Simulation summary

Q: What does DFT-PBE give for substitutional N on the O site (site 2 of 4) in HfNbO₈Ti₂ (No. 35) (site fraction 1/16)?
A: The electronic density of states near the Fermi level (within about 0.4 eV) is 0.217 states/eV per atom, the electron spin polarization in an energy window around E_F is 10.05 %, the total spin magnetic moment of the cell is 0.254 μ_B and the largest on-site spin moment is 0.071 μ_B.

Task: estimate the MACE-MPA-0 (machine-learned potential) result for the (010) surface of WGeSi (Cm) (9.2 Å film).
Answer: surface energy per unit area 1.54 J/m^2

Task: estimate the HSE06@PBE result for GaIn₂N₄Y (No. 8).
Answer: computed max. energy gap near E_F 1.406 eV and computed energy of the lowest unoccupied state relative to the highest occupied state 1.406 eV

Task: estimate the DFT (LDA) result for Cl substituting for Te in Sn3Se2Te (P-3m1) (1 in 4).
Answer: computed energy of the lowest unoccupied state relative to the highest occupied state 0.000 eV

Q: What does DFT-PBEsol give for ThSbTe (P4/nmm)?
A: The ΔH_f is -1.07 eV atom⁻¹.

Experimentally, Ga2O3 (C2/m) has an optical gap of 4.92 eV (the energy of the lowest exciton, at an unstated temperature, by spectroscopic ellipsometry, on a single crystal).
Q: What does DFT-PBEsol give for β-Ga2O3 (C2/m)?
A: The computed max. energy gap near E_F is 2.210 eV and the computed energy of the lowest unoccupied state relative to the highest occupied state is 2.210 eV.

Task: estimate the DFT-PBEsol result for Co₂NiRuSi₈ (No. 8).
Answer: ΔH_f -0.50 eV atom⁻¹

Q: What does DFT-HSE06 give for cesium hexafluorosilicate (No. 225)?
A: The computed energy band gap is 9.45 eV.

Task: estimate the DFT-PBE result for the (001) face of C54-titanium disilicide (t_film = 6.4 Å).
Answer: avg. NN distance r_NN 2.541 Å, distance between the top and bottom atomic planes of the slab 4.318 Å and smallest interatomic separation 2.519 Å

Task: estimate the DFT-PBEsol result for a neutral Se vacancy (site 2 of 3) in a sheet of Mo₃SSe₃Te₂ (calculated in a cell of 27 atoms) (remark: doubtful).
Answer: IP 5.25 eV

Q: What does DFT-PBEsol give for the (0001) face of Mo₃Se₃Tl (No. 176) (t_film = 11.2 Å)?
A: The work function Φ is 4.56 eV.

Task: estimate the PBEsol+D3(BJ) result for GeN₂OSi (No. 8).
Answer: volume per atom 12.4 A^3/atom

Task: estimate the RPBE result for HfN₂Ti (No. 187) (remark: doubtful: it includes the strain energy of another functional's geometry).
Answer: ΔH_f -1.43 eV atom⁻¹

Task: estimate the DFT (LDA) result for Fe₇MnNb₂Ti₂ (No. 156).
Answer: electronic density of states near the Fermi level (within about 0.4 eV) 1.374 states/eV per atom, electron spin polarization in an energy window around E_F -4.55 %, largest on-site spin moment 0.469 μ_B and mixing enthalpy with respect to P63mc TiNbFe₄ and P63mc TiNbMn₄ 2.787 meV per atom

Q: What does RPBE give for the (010) face of GePt₂Si (No. 11) (t_film = 3.7 Å) (remark: doubtful: it includes the strain energy of another functional's geometry)?
A: The surface energy per unit area is 0.84 J/m^2.

Q: What does MACE-MPA-0+D3(BJ) (machine-learned potential) give for YInO3 (R32)?
A: The ΔH_f is -2.75 eV atom⁻¹.

Task: estimate the DFT-r2SCAN result for the (100) face of strontium hydride bromide (No. 129) (t_film = 8.4 Å).
Answer: surface energy per unit area 0.49 J/m^2

Q: What does PET-OMAD-S+D3(BJ) (machine-learned potential) give for the (10-10) surface of AlInO3 (P63/mmc) (8.5 Å film)?
A: The surface energy per unit area is 1.44 J/m^2.

Task: estimate the DFT-PBE result for the (110) face of HfO₄Sn (No. 141) (t_film = 9.6 Å).
Answer: avg. NN distance r_NN 2.000 Å, distance between the top and bottom atomic planes of the slab 9.319 Å and smallest interatomic separation 1.947 Å

Task: estimate the DFT-PBE result for Ga2CO (P3m1).
Answer: a-axis length 3.338 Å, c 5.318 Å, volumetric mass density 5.420 g/cc, avg. NN distance r_NN 1.990 Å and smallest interatomic separation 1.956 Å

Q: What does DFT-PBEsol give for Co substituting for Mn in Mn (Fm-3m) (1 in 27) (remark: doubtful)?
A: The substitutional energy is -0.04 eV.

Task: estimate the r²SCAN+rVV10 result for MgO₂Sn (No. 6).
Answer: computed max. energy gap near E_F 2.299 eV and computed energy of the lowest unoccupied state relative to the highest occupied state 2.299 eV

Task: estimate the DFT-PBEsol result for L10 PtPd (P4/mmm) (under -0.5% of biaxial strain in the (001) plane).
Answer: a-axis length 2.738 Å and c 3.917 Å

Q: What does DFT-PBE give for a neutral As vacancy (next to 1 Al and 3 Ga) in AlAs₄Ga₂In (No. 156) (32-atom supercell, referenced to the pure elements) (remark: doubtful: it includes the strain energy of another functional's geometry)?
A: The E_form is 2.79 eV.